Simulation summary

| Compound | Symmetry | System | Theory | Remark | Result | experimental value |
|---|---|---|---|---|---|---|
| GaCuPd2Sc4 | No. 166 | neutral Pd(Sc) center (8-fold site), 32-atom cell | hybrid DFT (HSE06) | - | density of states within about 0.4 eV of the Fermi energy 0.488 states/eV per atom | - |
| V2NbMoTe8 | Pmm2 | neutral V vacancy (site 2 of 2), 24-atom cell, from the pure elements | BEEF-vdW | doubtful: it includes the strain energy of another functional's geometry | defect formation enthalpy ΔH_f 2.1 eV | - |
| FeRh2Ge | I4/mmm | (100) surface, 4.0 Å film | DFT (r2SCAN) | - | work function φ 4.5 eV | - |
| A15 InNb3 | - | Hf(Nb) center, 1 in 24 | BEEF-vdW | doubtful: it includes the strain energy of another functional's geometry | ΔE_sub -0.1 eV | - |
| CoNiAuAgSn4 | Cm | - | BEEF-vdW | - | cell volume per atom 21 Å³/atom | - |
| (11-20) NiAs-type aluminium phosphide surface | No. 194 | 5.4 Å film | DFT (r2SCAN) | - | work function φ 5.7 eV | - |
| (100) Bi5Ba surface | No. 71 | 5.1 Å film | DFT (r2SCAN) | - | theoretical band gap 0.0 eV | - |
| TiErGe | No. 129 | - | DFT (r2SCAN) | - | density of states within about 0.2 eV of the Fermi energy 1.990 states/eV per atom; spin polarization near E_F -82.96 %; highest spin magnetic moment among all atomic sites 2.586 Bohr magnetons | ordered moment 8.6 μB (for Er, give or take 0.2, at 2 K, by neutron diffraction, on a powder) |